DFT results

DFT-PBE run on Zr2HfN3 in P-3m1, +2.25% uniaxial strain along [0001], other dimensions held finished: average nearest-neighbour interatomic distance = 2.287 angstrom, minimum first-shell distance around Zr = 2.303 angstrom, d_max from Zr to its first coordination shell = 2.345 angstrom
AM05 run on tetragonal BaO2 in I4/mmm finished: volume per atom = 16.2 Å3/atom; vs experimental value: volume 16.52 Å³/atom (diffraction)
DFT-PBE run on Sn2CdO5 in Cmcm finished: electron effective mass = 0.17 m_e
DFT-PBE run on zincblende gallium(III) nitride finished: mass density = 5.908 g/cm3, average nearest-neighbour interatomic distance = 1.970 angstrom, a-axis length = 4.549 angstrom, avg. NN distance at the N site (4 neighbors) = 1.970 angstrom; vs experimental value: density 6.095 g/cm³ (zincblende), a = 4.511 Å (cubic (c-GaN), 300 K)
HSE06@PBE run on Al2CS in R3m, -1.2% biaxial strain in the (0001) plane finished: calculated direct band gap = 2.730 eV
rev-vdW-DF2 run on ScGe2SbTe5 in P3m1, +2% biaxial strain in the (0001) plane finished: a-axis length = 4.299 angstrom, c-axis length = 16.77 angstrom, mass density = 5.876 g/cm3, average nearest-neighbour interatomic distance = 2.950 angstrom, minimum first-shell distance around Sb = 2.992 angstrom, d_max from Sb to its first coordination shell = 3.279 angstrom
r2SCAN+rVV10 run on GeBi2Sb2Te7 in P3m1 finished: calculated VBM–CBM gap = 0.43 eV
DFT-r2SCAN run on In2KCP in P4mm, -2.25% biaxial strain in the (110) plane (remark: doubtful) finished: density of states N(E) averaged over approximately EF ± 0.2 eV = 0.091 states/eV per atom
rigid-ion Morse (force field) run on Mg3ZnO4 in Imm2, +1% uniaxial strain along [100] finished: E_strain = 0.183 meV atom⁻¹, uniaxial stress σ (positive in tension) = 0.508 GPa
DFT-PBE run on HfSiC2 in P3m1 finished: hole effective mass (harmonic mean over directions) = 1.076 m_e, VRH shear modulus G = 51.24 GPa, Hill Young's modulus EH = 139.5 GPa, elastic stiffness constant C11 = 292.5 GPa, elastic stiffness constant C12 = 89.80 GPa
PBE+D3(BJ) run on MoSSe in P-6m2 finished: hole effective mass (harmonic mean over directions) = 0.788 m_e
DFT (LDA) run on Mg2CaSb2 in P-3m1 finished: volume per atom = 27.1 Å3/atom; vs experimental value: volume 28.51 Å³/atom (diffraction)
DFT-PBE run on Sn3ZrS8, two-dimensional crystal, -0.75% uniaxial strain in its plane, at right angles to a shortest lattice vector finished: hole effective mass (harmonic mean over directions) = 0.383 m_e, E_strain = 0.518 meV atom⁻¹, uniaxial stress as force per unit width (positive for tension) = -0.447 N/m
DFT-PBE run on SnPd2Li in Fm-3m finished: density of states N(E) averaged over approximately EF ± 0.2 eV = 0.412 states/eV per atom, average Fermi velocity = 8.450 10⁵ m/s, VRH shear modulus G = 22.94 GPa, Hill Young's modulus EH = 64.26 GPa, elastic stiffness constant C11 = 114.6 GPa, elastic stiffness constant C12 = 104.6 GPa
DFT-PBE run on In3Al2P3As2 in Cm finished: electron effective mass = 0.08 m_e
PET-OMAD-S (machine-learned potential) run on SnSi2C3 in Imm2 (remark: without LO-TO splitting) finished: maximum zone-center phonon frequency (no LO-TO splitting) = 873 cm⁻¹
PBE+D3(BJ) run on PtTiS2Se2 in P2/m, on the lattice of SnPtS2Se2 finished: K0 = 25 GPa
rev-vdW-DF2 run on Sn2SSe in Amm2 finished: mass density = 5.687 g/cm3, average nearest-neighbour interatomic distance = 2.663 angstrom, a-axis length = 4.181 angstrom, b-axis length = 4.181 angstrom, c-axis length = 11.64 angstrom, avg. NN distance at the Sn site (5 neighbors) = 2.905 angstrom
revTPSS run on Ti3HfN4 in C2/m, +1.5% biaxial strain in the (001) plane finished: calculated VBM–CBM gap = 0.00 eV
DFT-PBE run on elemental silicon-I (remark: without LO-TO splitting) finished: maximum zone-center phonon frequency (no LO-TO splitting) = 502 cm⁻¹; vs experimental value: highest zone-centre phonon 520 cm⁻¹ (Raman scattering)
AM05 run on TiSiC2 in P63mc finished: volume per atom = 11.5 Å3/atom
DFT-r2SCAN run on MgGeFe4O8 in F-43m, no spin (remark: doubtful: it includes the strain energy of another functional's geometry) finished: total energy with respect to the ferromagnetically initialised solution = 1116 meV per Fe atom
LAK run on ZrHfGe2O8 in P-4m2 finished: electron effective mass = 0.53 m_e
PET-OMat-S (machine-learned potential) run on Co3Au3Sn2 in R-3m (remark: doubtful: it relaxed to a cell whose proportions differ from the given one's by over 8%) finished: lowest optical phonon frequency at Γ (imaginary shown as negative) = 44.75 cm⁻¹